DFT results

The Sn_Mn defect in L12 Mn3Ge (space group Pm-3m) (1 in every 24 substituted) was studied in DFT (PBEsol), where its energy of substitution equals 1.1 eV.
Within PET-MAD-S 1.6+D3(BJ) (machine-learned potential), tetragonal PbCd2GeP4 (space group I-4) is found to have a bulk modulus B0 of 66 GPa.
Within r2SCAN+D3(BJ), a neutral Si-on-Zn antisite (site 2 of 3) in La2Zn4Al3Si (space group P-4m2) (40-atom cell, from the pure elements) is found to have a formation energy E_f of 0.1 eV.
A 2D sheet of monoclinic Ge2PtSe2Te2 (space group C2/m) (3 ML) was studied in r2SCAN+rVV10, where its electron affinity (EA) equals 4.9 eV.
A (10-11)-oriented surface of trigonal U2PN2 (space group P-3m1) (8.7 Å thick film) was studied in DFT (r2SCAN), where its spin polarisation in the vicinity of the Fermi level equals 98.48 % and its maximum atom-resolved spin moment equals 1.925 Bohr magnetons.
Within HSE06+D3(BJ), a 2D sheet of rhombohedral VZr3S8 (space group R-3m) (1-layer slab) is found to have a maximum atom-resolved spin moment of 1.057 Bohr magnetons.
Within DFT (r2SCAN), the Li_Mg defect (site 1 of 3) in monoclinic Cd3Mg3S4Te2 (space group Cm) (1 in every 9 substituted) (remark: doubtful) is found to have an energy of substitution of 0.9 eV.
Within PET-MAD-S 1.6 (machine-learned potential), Zr2Ti2BiSb (space group I4mm) is found to have an elastic stiffness coefficient c44 of 24.51 GPa, a Poisson's ratio νH in the Hill approximation of 0.349, a vL (polycrystal) of 4.275 km s⁻¹, a speed of sound (shear waves, polycrystal) of 2.058 km s⁻¹ and a θD from the mean sound velocity of 248.6 K.
Within hybrid DFT (HSE06), a (010)-oriented surface of orthorhombic Sn2Ti (space group Fddd) (9.7 Å thick film) is found to have a work function of 4.0 eV.
A (110)-oriented surface of tetragonal GaInAsSb (space group P4mm) (16.1 Å thick film) was studied in DFT (LDA), where its electronic DOS in a window of about ±0.2 eV centered on the Fermi energy equals 0.340 states/eV per atom.
Within DFT (PBEsol), monoclinic Hg3PbSn2Ca3O6Cl6 (space group Cm) is found to have a mean clamped-ion dielectric constant of 4.824 and a directionally averaged long-wavelength refractive index of 2.196.
Bi2CuO4 (space group P4/ncc) was studied in HSEsol (remark: not the ground state), where its maximum atom-resolved spin moment equals 0.700 Bohr magnetons. Experiment gives it an ordered moment of 0.85 μB (for Cu, by neutron diffraction).
tetragonal Mo2W4NbTa (space group P-4m2) was studied in DFT (r2SCAN), where its electronic DOS in a window of about ±0.4 eV centered on the Fermi energy equals 0.417 states/eV per atom.
Within optB88-vdW, Sb substituting for Ge in YPdZnGe2 (space group I-4m2) (1 in 10) (remark: doubtful: it includes the strain energy of another functional's geometry) is found to have an energy of substitution of 0.6 eV.
Within DFT (r2SCAN), the Pt_Cu defect in tetragonal Cu2AuPd5 (space group I4/mmm) (1 in every 8 substituted) is found to have an electronic DOS in a window of about ±0.4 eV centered on the Fermi energy of 0.919 states/eV per atom.
Within rev-vdW-DF2, monoclinic MnGe2Cl6 (space group C2/m) is found to have a calculated widest band gap in the vicinity of the Fermi level of 1.559 eV and a calculated HOMO-LUMO energy gap ΔEHL of 1.559 eV.
Within DFT (r2SCAN), the Ti_Zn defect in Ga2ZnO4 spinel (with 12.5% titanium) is found to have a cell length a of 8.358 Å, a mean distance between the dopant and its 4 nearest neighbours of 2.001 Å and a ΔV/V (per-atom volumes) of 1.072 %.
Within PET-OMAD-S+D3(BJ) (machine-learned potential), trigonal Zn2CdSe2Te (space group P3m1) is found to have an elastic stiffness coefficient c44 of 16.80 GPa, a Poisson's ratio νH in the Hill approximation of 0.345, a vL (polycrystal) of 3.822 km s⁻¹, a speed of sound (shear waves, polycrystal) of 1.860 km s⁻¹ and a θD from the mean sound velocity of 212.2 K.
Within DFT (r2SCAN), the Pb_Sn defect in tetragonal Sn4Ir4In2Ba (space group I-42m) (1 in every 12 substituted) is found to have an energy of substitution of 0.7 eV.
Within MACE-MPA-0 (machine-learned potential), the O_S defect (site 2 of 2) in monoclinic GaY4AsS2 (space group P2/m) (1 in every 8 substituted) is found to have an energy of substitution of -0.8 eV.
The neutral Al_Zn defect in tetragonal AlGa2ZnBa (space group I-4m2) (25-atom supercell, elemental reference states) was studied in DFT (r2SCAN), where its formation energy E_f equals -0.2 eV.
The neutral V_Al defect in trigonal Al3ZnMg3Ge2 (space group P31m) (calculated in a cell of 27 atoms) was studied in HISS, where its electronic DOS in a window of about ±0.4 eV centered on the Fermi energy equals 0.209 states/eV per atom.
The neutral V_Ge defect (next to 4 Si) in monoclinic Ge3Si7C2 (space group Cm) (36-atom supercell, elemental reference states) was studied in DFT (r2SCAN), where its formation energy E_f equals 2.3 eV.
Cu4Zr2TeS5 (space group Cm) was studied in DFT (r2SCAN) (remark: doubtful: the cell and its end members may not have kept one structure), where its energy of mixing ΔE_mix (reference states: Cu2ZrTe3 and Cu2ZrS3, both in space group C2/m) equals 9.665 meV atom⁻¹.